First-principles data

- Al2PSb (space group P-4m2): GW (G₀W₀@PBE) calculated minimum direct band gap 1.238 eV
- AlB2N3 (space group #42), under an applied pressure of 3 GPa: PBE0@PBE calculated minimum direct band gap 5.481 eV
- rock-salt KI, -1.5% [110] uniaxial strain, lateral dimensions fixed: HSE06@PBE calculated minimum direct band gap 4.924 eV [experimental value: unstrained KI (Fm-3m): band gap = 6.34 eV]
- ordered ZnS0.5Se0.5 (space group #156), under biaxial strain of +2% in the (0001) plane: HSE06@PBE calculated minimum direct band gap 2.531 eV
- Hf2ZrSiO8 (space group #38), in the Hf2ZrTiO8 lattice: DFT-PBE calculated minimum direct band gap 3.374 eV
- SiO2 (space group #63): HSE06@PBE calculated minimum direct band gap 7.251 eV [experimental value: SiO2 (P42/mnm): optical gap = 8.75 eV (single crystal, 290 K, optical absorption threshold)]
- In2Ga3AlN6 (space group Pm), +1.5% biaxial strain in the (001) plane: WC calculated minimum direct band gap 0.497 eV
- Si2GeO6 (space group #5), under biaxial strain of -2% in the (001) plane: DFT-HSE06 calculated minimum direct band gap 6.688 eV